Y₄HfZrP₆ in No. 65 / vdW-DF2 / V/N: 22.4 Å³ per atom
AgCNSe in No. 58 / PET-OMat-S (machine-learned potential) / V/N: 24.3 Å³ per atom
Hf2Pt2ZnHg in C2/m, -0.8% biaxial strain in the (001) plane / GGA-PBEsol / V/N: 17.4 Å³ per atom
YHfCu in No. 129 / HSE / V/N: 22.6 Å³ per atom
LiO in No. 136, biaxial ε∥ = -2%, (001) plane / HSE / V/N: 9.5 Å³ per atom [measured: unstrained LiO (P63/mmc): volume 8.47 Å³/atom (diffraction)]
KBiF4 in P4/mmm / r²SCAN / V/N: 16.4 Å³ per atom
Ag5Pt in Cmmm / HSE / V/N: 17.1 Å³ per atom
cubic Sr₂Si / GAM / V/N: 36.1 Å³ per atom [measured: Sr2Si (Pnma): volume 33.35 Å³/atom (diffraction)]
HfTi3CN2 in Imm2 / r²SCAN+SOC / V/N: 11.8 Å³ per atom
MgZnY₄Sc₂N₂ in No. 139 / r²SCAN+D3(BJ) / V/N: 20.5 Å³ per atom
Ba₂IrCu in No. 160, biaxial ε∥ = +1.5%, (0001) plane / r²SCAN / V/N: 36.2 Å³ per atom
KCuCl2 in I-42d / PBEsol+D3(BJ) (remark: doubtful: it relaxed to a cell whose proportions differ from the given one's by over 8%) / V/N: 21.6 Å³ per atom
YCO in No. 12 / AM05 / V/N: 13.9 Å³ per atom
K₂PdS₂ in No. 71 / HSE / V/N: 24.4 Å³ per atom
GeSiC in No. 44, uniaxial strain ε = +1.5% along [100] / HSE / V/N: 14.3 Å³ per atom
Co₂ZnSn in No. 225, biaxial ε∥ = +0.8%, (110) plane / PET-OMat-S (machine-learned potential) / V/N: 13.7 Å³ per atom